## TaZr2N3 (space group P6_3/mmc)
r2SCAN meta-GGA results
shear modulus G: 169.9 GPa
Young's modulus of elasticity: 427 GPa

## alpha-ferric oxide
r2SCAN meta-GGA results
shear modulus G: 87 GPa
Young's modulus of elasticity: 230 GPa
experiment: shear modulus 92.8 GPa (hematite, isotropic mean value for mineral), Young's modulus 275 GPa (hematite)

## CoFe2Mn2(11-26) surface (space group R-3m)
r2SCAN meta-GGA results
E_surf: 2.11 J/m^2

## tungsten tetraboride (WB4) (space group P6_3/mmc)
r2SCAN meta-GGA results
bulk modulus K: 305 GPa
experiment: WB4 (hexagonal hP10, P63/mmc): bulk modulus 262.5 GPa (single crystal, 295 K, single-crystal X-ray diffraction under pressure to 54 GPa)

## Al2Cu3Nd4Ca4O16 (space group Cmcm)
r²SCAN linear response, Monte Carlo results
Néel temperature from linear-response theory: 296 K

## RbPO3 (space group P1)
an optimally tuned hybrid (PBE-based, with a spin-orbit correction) results
calculated energy difference ΔE_g between the smallest direct and fundamental band gaps using the optimally tuned (OT) hybrid: 0.00 eV

## TiRhCu2O6 (space group P-1)
r2SCAN meta-GGA results
remark: the magnetic order is undecided
max. atomic moment: 0.68 μ_B
volume magnetization μ_0M: 0.00 T
spin polarization ratio at the Fermi energy (absolute value): 0.00 %
min(E_non-FM) − E_FM: -39 meV per magnetic atom

## NiGe3 (space group R-3m)
r2SCAN meta-GGA results
D_calc: 6.54 g/cm^3
E_hull (compound itself excluded from the hull): 60 meV/atom
cohesive energy: 4.14 eV per atom
density of states at the Fermi level: 0.24 per eV per atom

## MnCu2GeO4 (space group Pmn2_1)
r²SCAN+U results
calculated energy gap: 0.50 eV

## Mn2Ti3N (space group R32)
r2SCAN meta-GGA results
shear modulus G: 97 GPa
Young's modulus of elasticity: 235 GPa

## Nb2MgN4 (space group P4_12_12)
r2SCAN meta-GGA results
D_calc: 5.11 g/cm^3
E_hull (compound itself excluded from the hull): 67 meV/atom
cohesive energy: 5.94 eV per atom

## MoZn3O5 (space group P6_3/mmc)
r2SCAN meta-GGA results
D_calc: 5.30 g/cm^3
E_hull (compound itself excluded from the hull): 274 meV/atom
cohesive energy: 4.23 eV per atom
density of states at the Fermi level: 0.06 per eV per atom